First-principles data

1. Cl4 Cu1 Li3 (R3m, no. 160): DFT-PBEsol static k value 5.1
2. Au8 In1 (I4/mmm, no. 139), under uniaxial strain of -2.25% in the [110] direction, other dimensions fixed: DFT-PBEsol elastic strain energy 5.346 meV per atom, σ (uniaxial, tension positive) -4.323 GPa
3. tin disulfide (R-3m, no. 166), +1% (10-10) biaxial strain: r²SCAN+D3(BJ) electron effective mass m* 0.54 m_0
4. Co1 F4 Li1 (Cmmm, no. 65): DFT-r2SCAN (remark: not the ground state; doubtful) hole conductivity effective mass (directional harmonic mean) 4.160 m_0
5. hexagonal barium titanium selenide, under uniaxial strain of +2% in the [0001] direction, other dimensions fixed: DFT-PBEsol (remark: doubtful) electronic density of states near the Fermi level (within about 0.2 eV) 0.342 states/eV per atom
6. Cr1 Mn3 W2 (R-3m, no. 166): PET-OMat-S (machine-learned potential) average volume per atom 12.6 A^3/atom
7. Se5 Ti1 (Cmcm, no. 63): rev-vdW-DF2 ΔHf -0.59 eV atom⁻¹
8. Au1 Mn4 Ta1 (F-43m, no. 216): TM average volume per atom 12.7 A^3/atom
9. Ba7 Bi3 O2 (I4/mmm, no. 139): rMS-RPBEl electronic density of states near the Fermi level (within about 0.4 eV) 0.458 states/eV per atom
10. Al1 Po2 Tl1 (I4/mcm, no. 140), +1.5% (001) biaxial strain: PET-MAD-S 1.6 (machine-learned potential) elastic strain energy 1.778 meV per atom, average in-plane stress (tensile positive) 0.554 GPa
11. Al2 Fe1 Zr6 (P-62m, no. 189): EAM (force field) (remark: doubtful: it relaxed to a cell whose proportions differ from the given one's by over 8%) average volume per atom 20.3 A^3/atom; vs measured: volume 20.29 Å³/atom (diffraction)
12. Ge2 Hf2 Nb1 (P4/mbm, no. 127), constrained to the Ti2NbGe2 lattice: DFT-r2SCAN average nearest-neighbor distance ⟨dNN⟩ 2.561 angstrom, average of the 6 shortest interatomic distances from the Hf site 2.666 angstrom
13. H6 K1 Mn1 Na1 (P42/mmc, no. 131): rMGGAC magnetic moment per atom 0.33 μ_B/atom
14. YPdSb2 (P4/nmm): HSE12 computed bandgap 0.00 eV
15. Al5 Ru2 Ti1 (Pmmm, no. 47): HSE12s electronic density of states near the Fermi level (within about 0.2 eV) 0.235 states/eV per atom
16. Co1 Fe1 Zn1 (P63/mmc, no. 194): PBEsol+DMFT largest local d moment surviving at long times in the paramagnet 2.273 μ_B, largest equal-time local magnetic moment of any d shell 2.557 μ_B